Simulation summary

Task: estimate the rigid-ion Morse (force field) result for Ca5 O6 Zn1 (#164).
Answer: volume 13 Å³/atom

Q: What does DFT (PBEsol) give for ordered Hg0.8Zn0.2Se (#160) (+2% uniaxial deformation along [0001])?
A: The volume is 28 Å³/atom.

Q: What does optB88-vdW give for P2 Pb1 Si1 (#156) (under 4 GPa pressure)?
A: The volume is 24 Å³/atom.

Task: estimate the DFT (PBEsol) result for Al1 In2 Sb3 (#119) (+0.5% (001) biaxial strain).
Answer: volume 33 Å³/atom

In experiments on CsCuCl3 (P6122) at ambient pressure, the volume is 26.94 Å³/atom (diffraction).
Task: estimate the SevenNet-0 (machine-learned potential) result for high-temperature hexagonal caesium copper trichloride (under 2 GPa pressure).
Answer: volume 25 Å³/atom

Q: What does DFT (r2SCAN) give for Co6 Mg1 Si6 (#191)?
A: The volume is 12 Å³/atom.

Task: estimate the DFT (PBE) result for Bi1 In1 La1 Rh2 (#107).
Answer: volume 24 Å³/atom

Task: estimate the PET-MAD-S 1.6 (machine-learned potential) result for ordered Ta0.5Nb0.5C (#227).
Answer: volume 11 Å³/atom